Experimentally, ZrEuS3 (Pnma) has a volume of 22.28 Å³/atom (296 K, diffraction). r2SCAN meta-GGA gives orthorhombic ZrEuS3 [Pnma] a volume of 22.9 Å³ per atom.
r2SCAN meta-GGA gives hexagonal PbRh4Dy [P63mc] a volume of 17.3 Å³ per atom.
r2SCAN meta-GGA gives CrMnAs [F-43m] a volume of 17.7 Å³ per atom.
PBE+U predicts that Mn5O8(OH)2 [Cm] has a volume of 9.4 Å³ per atom.
r²SCAN+U gives cubic FeAgCs2F6 [Fm-3m] a volume of 17.3 Å³ per atom.
r2SCAN meta-GGA predicts that orthorhombic Pt2MnLu2 [Cmce] has a volume of 20.0 Å³ per atom.
r2SCAN meta-GGA predicts that tetragonal PdBaSi2 [P4/nmm] has a volume of 24.2 Å³ per atom.
r2SCAN meta-GGA gives VIr2 [Pnma] a volume of 13.8 Å³ per atom.